Computed values

rhombohedral BaGeO (space group R-3m); PBEsol; lowest optical phonon frequency at Γ (imaginary shown as negative) 28.33 cm^-1
orthorhombic TaPtSi (space group Pnma); PBEsol; calculated energy gap 0.00 eV
ZnTiN2 (space group I-42d), +1.12% shear strain between [001] and [100]; PBEsol; strain energy E_s 0.371 meV atom⁻¹; shear stress τ 0.901 GPa
trigonal BaSrAu2P2 (space group P-3m1); PBEsol+D3(BJ); E_form -0.95 eV per atom
antifluorite magnesium silicide, (110)-plane biaxial strain: +1.5%; HSE06 (remark: without LO-TO splitting); highest-frequency Γ mode without LO–TO splitting 281 cm^-1 [experimental value: unstrained Mg2Si (Fm-3m): highest zone-centre phonon 266.9 cm⁻¹ (300 K, infrared-active TO mode)]
cubic Laves phase NbCr2, uniaxial strain ∥ [001]: +1.6%; AM05; average DOS within approximately ±0.2 eV of the Fermi level 1.161 states/eV per atom; strain energy E_s 1.848 meV atom⁻¹; longitudinal stress in uniaxial tension (+) or compression (−) 2.860 GPa
tetragonal LaIr2B2N (space group I4/mmm); HSE06; C33 378.0 GPa; C44 96.45 GPa; Hill-averaged Poisson ratio 0.313; isotropic aggregate V_P 5.641 km s⁻¹; S-wave velocity of the polycrystalline material 2.941 km s⁻¹; Debye temperature (elastic) 420.6 K
hexagonal ZrP (space group P63/mmc); PBEsol; bulk resistivity at room temperature 24.3 μΩ cm
monoclinic Ag2NaInBr4 (space group P2/m); rev-vdW-DF2; electron effective mass 0.47 m0
ErCoZn (space group Imma); r²SCAN+SOC; average DOS within approximately ±0.2 eV of the Fermi level 0.797 states/eV per atom; largest local magnetic moment (spin contribution) 2.710 μB; maximum absolute local orbital moment 0.970 μB
monoclinic Cd3SbBr2Cl (space group Pm); PBEsol; isotropic aggregate V_P 2.287 km s⁻¹; S-wave velocity of the polycrystalline material 1.156 km s⁻¹; Debye temperature (elastic) 115.7 K
rhombohedral In4Al3P4Sb3 (space group R3m); PBEsol; calculated energy gap 0.00 eV
tetragonal MgRu2Al3 (space group P4/mmm); HSE06; average DOS within approximately ±0.2 eV of the Fermi level 0.190 states/eV per atom
trigonal MgZn2O3 (space group P-3m1); PBEsol (remark: without LO-TO splitting); highest-frequency Γ mode without LO–TO splitting 560 cm^-1
rhombohedral Ge3Si11 (space group R3m); HSE06; calculated minimum direct band gap 1.955 eV
monoclinic TiGeN2O (space group Cc); r2SCAN; mean Ge–neighbor distance (4 nearest neighbors) 1.816 angstrom; mean Ti–neighbor distance (4 nearest neighbors) 1.885 angstrom